Simulation summary

## Zn3Hg2Se2S2Te in Pm
PET-OMAD-S (machine-learned potential) results
arithmetic mean of the Voigt and Reuss shear moduli: 20.24 GPa
Hill-averaged Young's modulus: 54.23 GPa
ω_max(Γ) of the simulation cell: 305.0 1/cm
mixing energy relative to Hg2Zn3Se4Te and Hg2Zn3S4Te in the R3m structure: 2.940 meV/atom
VRH Poisson's ratio: 0.340
polycrystalline P-wave velocity: 3.609 km/s

## ZnY8As3Te4 in R-3m, Si_{As}, 1 in 6
PET-OMat-S (machine-learned potential) results
energy of substitution: 1.45 eV

## Al7Ag5Y in C2, Ge_{Al} (next to 6 Ag, 7 Al and 1 Y), 1 in 14
PBEsol results
electronic density of states near the Fermi level (within about 0.4 eV): 0.254 states/eV per atom

## SnLa2SrO6 in P21/c, In_{Sn}, 1 in 4
BLYP results
total spin magnetic moment of the cell: 1 Bohr magnetons
largest local spin magnetic moment μ_spin: 0.132 Bohr magnetons

## Pt3Cs2Te4(110) slab in Fmmm, 6.0 Å film
r²SCAN results
surface energy γ: 0.63 J/m²

## ordered InTe0.5Se0.5 in Cm, free-standing 2D crystal, 4 layers
LDA results
remark: doubtful
ionization potential: 5.10 eV

## Sc3PdO, (100) film, about 9 Å thick (on the ordered crystal's own axes), with Lu for the outermost Sc
r²SCAN results
vacuum work function: 2.73 eV

## Pd4SrSi4, (100)-oriented slab, about 8 Å thick (on the ordered crystal's own axes), with Pt for the outermost Pd
HSE06 results
theoretical electronic band gap: 0.00 eV

## nickel germanate in Fd-3m, As_{Ge}, 1 in 4
HSE06 results
theoretical maximum bandgap in the neighbourhood of the Fermi energy: 1.694 eV
theoretical E_gap (HOMO-LUMO): 0.477 eV
total spin magnetic moment of the cell: 15 Bohr magnetons
largest local spin magnetic moment μ_spin: 1.727 Bohr magnetons

## TiPd4Al3 in R-3m, (11-20) surface, 6.5 Å film
WC results
remark: doubtful: it includes the strain energy of another functional's geometry
surface energy γ: 1.59 J/m²

## TaRu2In in P4/mmm, (110) surface, 6.7 Å film
r²SCAN results
mean distance to the closest neighbouring atom: 2.647 Å
film thickness t from the outermost nuclear positions: 5.207 Å
shortest interatomic contact: 2.586 Å

## Y3Au2Ga in P4/mmm
r²SCAN results
average volume per atom: 23.0 Å³/atom

## FeAs4 in C2/m, (010) surface, 11.2 Å film
PBEsol results
electronic density of states near the Fermi level (within about 0.2 eV): 0.558 states/eV per atom
degree of spin polarisation around EF: -51.00 %
largest local spin magnetic moment μ_spin: 1.573 Bohr magnetons

## Cu2SrSe2(11-20) slab in P-3m1, 4.1 Å film
HSE06 results
mean distance to the closest neighbouring atom: 2.501 Å
film thickness t from the outermost nuclear positions: 2.272 Å
shortest interatomic contact: 2.375 Å

## ordered Zr1.5Ti1.5Au in Pmm2, Ti_{Zr}^× (site 1 of 2), 32-atom cell, from the pure elements
vdW-DF3-opt2 results
remark: doubtful: it includes the strain energy of another functional's geometry
formation energy: 0.13 eV

## SnZnCa in F-43m
r2SCAN+D3(BJ)-ATM results
average volume per atom: 24.2 Å³/atom
experimental value: SnZnCa (P63mc): volume = 23.86 Å³/atom (diffraction)

## ZrMnNa2Se4 in P2/m, v_{Na}^× (site 1 of 2), 32-atom cell, from the pure elements
PBEsol results
remark: not the ground state
formation energy: 1.61 eV

## Nb5WC3 in P3m1, Mo substituting for W, 1 in 4
PBEsol results
electronic density of states near the Fermi level (within about 0.4 eV): 0.454 states/eV per atom

## TiNb3Hf2C6 in C2/m
PET-OMat-S (machine-learned potential) results
average volume per atom: 11.6 Å³/atom

## Zr4Sr3BaO12 in Pm, Sn_{Zr} (site 1 of 2), 1 in 8
PBEsol results
energy of substitution: 5.13 eV

## AuNi2Hf2(100) slab in P4/mbm, 10.4 Å film
LDA (VWN) results
electronic density of states near the Fermi level (within about 0.2 eV): 0.618 states/eV per atom

## Ni5Ge(010) slab in Cmmm, 5.2 Å film
r²SCAN results
vacuum work function: 4.93 eV

## cotunnite HfO2 in Pnma, (010) surface, 6.6 Å film
PBEsol results
CBM depth below vacuum: 3.14 eV
experimental value: HfO2 (phase not stated): electron affinity = 2.7 eV

## ordered Sn0.125Ge0.125Si0.75 in P3m1, v_{Ge}^×, 32-atom cell, from the pure elements
r2SCAN+SOC results
remark: doubtful: it includes the strain energy of another functional's geometry
formation energy: 3.49 eV

## ordered Cd0.8Zn0.2Se(11-20) slab in R3m, 8.5 Å film
LDA results
ionization potential: 5.81 eV

## Y3Pt in Pnma, (100) surface, 3.5 Å film
SOGGA results
vacuum work function: 2.68 eV

## Al2GaB2N5(010) slab in Imm2, 21.4 Å film
HSE06 results
theoretical minimum direct energy gap: 3.144 eV

## RhRb4O4 in C2/m
HSE06 results
largest local spin magnetic moment μ_spin: 1.711 Bohr magnetons
median optical excitation energy: 7.752 eV

## In2Ag2MgSr(11-20) slab in P-3m1, 9.4 Å film
N12 results
theoretical electronic band gap: 0.00 eV

## SrAuAg2 in R3m, (11-20) surface, 7.0 Å film
MS0 results
remark: doubtful
vacuum work function: 3.71 eV

## PdY2Ge in Amm2
PBEsol results
lowest optical-branch frequency at the BZ center (negative for an imaginary mode): 92.32 1/cm

## RbZnP in P-6m2, (11-20) surface, 12.2 Å film
HSE06 results
theoretical electronic band gap: 1.89 eV